Computed values

Formula & Space group & System & Method & Remark & Top optical phonon [cm⁻¹] & measured \\
\hline
Zr2CoSi2 & C2/m & +0.8% uniaxial strain along [010] & PET-MAD-S 1.6 (machine-learned potential) & without LO-TO splitting & 406 & - \\
Heusler Co2TiGe & - & +2% biaxial strain in the (110) plane, other dimensions held & DFT (r2SCAN) & without LO-TO splitting & 252 & - \\
Ti3WC2As2 & P3m1 & - & DFT (PBEsol) & without LO-TO splitting & 656 & - \\
tetragonal HgTe & No. 136 & +1% biaxial strain in the (001) plane & optPBE-vdW & without LO-TO splitting & 123 & HgTe (zinc blende, F-43m): highest zone-centre phonon = 116 cm⁻¹ (film, 1.5 K, resonant Raman scattering) \\
cubic SnCd & No. 221 & on the lattice of InSn & DFT (r2SCAN) & without LO-TO splitting & 63 & - \\
CdHg5S2Te4 & P3m1 & - & DFT (r2SCAN) & without LO-TO splitting & 258 & - \\
K2HfH6 & P-62m & - & DFT (r2SCAN) & without LO-TO splitting & 1423 & - \\
tetragonal GaMnSi & No. 139 & +1% biaxial strain in the (001) plane & SevenNet-0 (machine-learned potential) & without LO-TO splitting & 330 & - \\